ordered Sn0.25Ge0.75Se (space group Pm)
functional: LAK
remark: doubtful: it includes the strain energy of another functional's geometry
formation energy: -0.2 eV/atom

zirconium(IV) silicate (ZrSiO4) (space group F-43m)
functional: SCAN
volume: 23 Å³/atom
experiment: ZrSiO4 (I41/amd): volume = 10.90 Å³/atom (diffraction)

PbZnO2 (space group P4mm), +1.2% uniaxial strain along [110]
functional: LDA
remark: doubtful: it includes the strain energy of another functional's geometry
energy relative to the unstrained cell: 6.184 meV/atom

NbMoAl10 (space group P312)
functional: PBEsol
remark: doubtful
density of states within about 0.4 eV of the Fermi level: 0.326 states/eV per atom